Ge3Pb6C [R3m] by PET-OMAD-S (machine-learned potential) => volume 31 Å^3/atom
PdS2O5 [C2/c], biaxially strained by +2.4% in the (010) plane by rev-vdW-DF2 => E_strain 0.486 meV atom⁻¹, ⟨σ∥⟩ (tension positive) 0.406 GPa
Sr3RuFe2O9 [P-3m1] by DFT (LDA) => net spin moment 0.6 μB per atom
Ca2Cu2CoO2S2 [I4/mmm] by DFT-PBEsol => crystallographic density Dx 4.887 g cm⁻³, average nearest-neighbour interatomic distance 2.222 Å, length of lattice vector a 3.734 Å, cell length c 17.66 Å, mean distance between the calcium site and the 4 closest atoms 2.447 Å
Na2AgBiS4 [P-42c], ordered P-4 structure with 67% unlike-atom pairs by AM05 => theoretical VBM–CBM gap 0.2 eV
SnGe5Pb2 [Pmm2], ε_[001] = -0.75%, uniaxial by MS1 => near-Fermi-level density of states (DOS, window half-width ≈ 0.2 eV) 0.128 states/eV per atom
iron digermanide [C2/m] by PET-OMat-S (machine-learned potential) => volume 14 Å^3/atom
V5W2Cr [I4/mmm] by SevenNet-0 (machine-learned potential) => second-order elastic constant C11 270.0 GPa, second-order elastic constant C12 253.8 GPa, second-order elastic constant C13 200.9 GPa, second-order elastic constant C33 305.9 GPa, second-order elastic constant C44 -16.44 GPa
FeCu9Zn2 [P4/mmm] by PET-OMat-S (machine-learned potential) => enthalpy of formation 0.0 eV/atom
GaAl4PSb4 [R3m] by DFT (LDA) (remark: doubtful: the gap is so narrow that the bands may be crossed or inverted) => theoretical minimum direct energy gap 0.111 eV
ilmenite lithium metaniobate, ε_[1-100] = +0.75%, uniaxial by PET-OMat-S (machine-learned potential) => E_strain 0.243 meV atom⁻¹, longitudinal stress in uniaxial tension (+) or compression (−) 0.921 GPa
CoNi2Al [P4/mmm] by DFT (LDA) => net spin moment 0.4 μB per atom
Te2O3F2 [P-1], ε_[100] = +2.4%, uniaxial by r2SCAN+D3(BJ) => maximum distance from Te to its first-shell neighbors 2.485 Å, average lateral strain -0.612 %
ScTiMn4 [P4/mmm] by SOGGA => net spin moment 0.2 μB per atom
Mg3ZnTi2Si2O12 [P1] by LAK => enthalpy of formation -3.0 eV/atom
zinc-blende GaN [F-43m] by DFT-PBEsol => νH 0.261, empirically estimated Vickers hardness 16.14 GPa, longitudinal wave velocity of the polycrystalline aggregate 7.354 km s⁻¹, transverse wave speed cT in a polycrystalline solid 4.181 km s⁻¹, ΘD (elastic) 615.4 K [experiment: Knoop hardness 1830 kgf/mm² (zincblende); GaN (P63mc): Poisson's ratio 0.183 (298 K), transverse speed of sound 4.44 km/s (from the single-crystal elastic constants); GaN (wurtzite, P63mc): longitudinal speed of sound 8 km/s, Debye temperature 600 K]